{"formula": "BaAl₂ZrO₆", "sg": "R32, #155", "case": "under 6 GPa pressure", "xc": "PBEsol", "volume [Å³ per atom]": 10.4}
{"formula": "Zr₂IrNi₃Si₄", "sg": "P4̄m2, #115", "xc": "LDA", "remark": "doubtful: it includes the strain energy of another functional's geometry", "energy of formation [eV per atom]": -0.93}
{"formula": "rhombohedral double perovskite Ba₂BiSbO₆", "xc": "r2SCAN", "volume [Å³ per atom]": 15.7, "lab value": "volume 15.66 Å³/atom (diffraction)"}
{"formula": "ScVTa₂O₈", "sg": "P2, #3", "xc": "r2SCAN", "net moment [μB per atom]": 0.17}